Calculated properties

NbSbO4 (space group No. 52) was studied in r2SCAN, where its ε_∞ equals 5.52, its minimum optical vibrational frequency equals -39 cm-1, its maximum zone-center phonon frequency with LO-TO splitting equals 917 cm-1, its largest principal refractive index equals 2.38 and its largest principal Born effective charge of Nb equals 8.33 e.

CsLaS2 (space group No. 166) was studied in r²SCAN+rVV10 (remark: without LO-TO splitting), where its highest optical phonon frequency at Γ equals 247 cm-1.

TlBi (space group No. 221) was studied in r²SCAN, for the best-conducting or the mean polarisation (remark: above a zero of ε1 at 3.06 eV that is too damped to count), where its lowest plasmon resonance energy (max-conductivity or avg. polarization) equals 10.22 eV.

Within PBE, Pd3AuH (space group Pm-3m) is found to have a formation energy of -0.09 eV/atom.

Within r2SCAN, Na5SbS4Cl2 (space group No. 38) is found to have an ε_∞ of 3.20.

Within r²SCAN+rVV10, NaCdAs (space group Pnma) is found to have a ρ_calc of 5.23 g/cm³, a decomposition energy ΔE_d (compound minus competing phases) of -111 meV per atom and an E_coh per atom of 2.34 eV/atom.

YMo2Si2C (space group No. 123) was studied in r²SCAN, from the optical spectrum, where its ω_p,intra equals 3.98 eV.

Within HSE06, PaSbO4 (space group No. 141) is found to have a theoretical energy band gap of 2.70 eV.

Within PBEsol, Cs2PdSe2 (space group No. 71) is found to have a formation energy of -0.91 eV/atom.

LuNi2Si2 (space group No. 139) was studied in r2SCAN, where its photon-energy span of the hyperbolic band equals 0.00 eV, its metric chroma (C*) equals 9, its CIE 1976 lightness (L*) equals 72, its a* equals 6, its b* component in CIE L*a*b* color space equals 8 and its lowest principal plasma energy equals 4.68 eV.

Within r²SCAN, of the electrons alone, Tl3HgBr5 (space group No. 123) is found to have a birefringence Δn of 0.077 and a refractive index (RI) of 2.371.

Within HSE06, ThZrF8 (space group No. 81) is found to have a theoretical energy band gap of 8.03 eV.

Within r²SCAN+rVV10, demicheleite-(Cl) (BiSCl) is found to have an average volume per atom of 25.1 A^3/atom. Experimentally, it has a volume of 25.79 Å³/atom (diffraction).

Within r2SCAN, MgBe2Cl6 (space group No. 15) is found to have an average volume per atom of 20.8 A^3/atom.

Within r2SCAN, Ca2PI (space group No. 166) is found to have a ρ_calc of 3.32 g/cm³, a decomposition energy ΔE_d (compound minus competing phases) of -61 meV per atom and an E_coh per atom of 3.84 eV/atom.

Within r2SCAN, CsBa2Al2H11 (space group No. 139) is found to have a ρ_calc of 3.24 g/cm³, a decomposition energy ΔE_d (compound minus competing phases) of -4 meV per atom and an E_coh per atom of 2.80 eV/atom.

Within PBEsol, at 300 K with vibrations, rock-salt HoBi is found to have a mean atomic volume at room temperature from the PBEsol functional with lattice vibrations of 30.10 A^3/atom. In experiments on it, the volume is 30.20 Å³/atom (diffraction).

Within HSE06, CsMoO3(IO3) (space group Pna21) is found to have a theoretical energy band gap of 3.80 eV. Experimentally, it has a band gap of 3.1 eV (approximate).

Within HSE06, GaPH2I2 (space group C2221) is found to have a theoretical energy band gap of 3.66 eV.

Within r2SCAN, Y3Th2Si3 (space group No. 193) is found to have a ρ_calc of 6.51 g/cm³, an E_coh per atom of 5.44 eV/atom and a N(E_F) of 0.724 per eV per atom.

Within r2SCAN, Tl2FeBrF4 (space group No. 123) (remark: or more) is found to have a maximum directional electron effective mass of 50 m_0 and an effective hole mass m_h* along the direction of largest mass of 50 m_0.

CsGaSe2-mC16 was studied in r²SCAN+rVV10, where its pressure derivative of the average refractive index (dn/dP) equals 59.29 10⁻³ per GPa, its largest longitudinal-mode acousto-optic figure of merit equals 130.16 10⁻¹⁵ s³/kg and its maximum Brillouin figure of merit n⁷p²/(ρv) equals 926 10⁻⁹ m² s/kg.

Tl3SbS3 (space group R3m) was studied in r²SCAN, of the electrons alone, at long wavelengths, where its birefringence Δn equals 0.529 and its refractive index (RI) equals 3.222.

Within a calculation of effective masses (r²SCAN on HSE06's structure, without spin-orbit coupling), NaInSeS (space group R3m) is found to have a hole effective mass in the lightest direction of 1.13 m_0, an effective hole mass m_h* along the direction of largest mass of 19.89 m_0, a VB1–VB2 splitting at the VBM of 0.00 eV, a minimum vertical separation between the two lowest conduction bands near the CBM (r2SCAN) of 2.59 eV, a minimum energy spacing between the highest and second-highest valence bands near the band edge of 0.00 eV and a magnitude of the exchange splitting of the conduction band edge of 0.00 eV.

Ca4Cu3H12 (space group No. 229) was studied in PBEsol, where its net spin moment equals 0.00 Bohr magnetons per atom.

Dy2Ti3O9 (space group Pnma) was studied in r2SCAN (remark: 4f levels left out), where its theoretical E_g^dir equals 2.68 eV.

AuPO4 (space group C2/c) was studied in r²SCAN+rVV10 with independent particles and HSE06's gap, where its ion-clamped dielectric constant within the independent-particle approximation (IPA) equals 3.84, its Abbe number (ν_d) equals 19.0, its polarization-dependent absorption edge shift equals 0.13 eV and its abs. coeff. (589 nm) equals 0.00 per μm.

ScRuSb (space group No. 139) was studied in PBEsol, where its ρ_calc equals 7.66 g/cm³ and its N(E_F) equals 0.58 per eV per atom.

Within r²SCAN+rVV10, Ge2O3 (space group No. 148) is found to have a formation energy of -1.61 eV/atom.

Within PBEsol with the coupling to phonons, Rh3H8 (space group No. 221) is found to have a linear specific heat coefficient of 12.62 mJ/(mol K²).

Within HSE06, CsAuF4 (space group No. 119) is found to have a theoretical energy band gap of 4.96 eV.

CaGa2O2Se2 (space group No. 164) was studied in r²SCAN+rVV10, where its m*_DOS,e equals 0.24 m_0, its smallest principal value of the conduction-band effective mass tensor equals 0.18 m_0, its maximum directional electron effective mass equals 0.46 m_0, its energy separation to the next conduction band at the CBM equals 0.90 eV, its DOS effective mass m_d* for holes equals 1.68 m_0 and its hole effective mass in the lightest direction equals 0.62 m_0.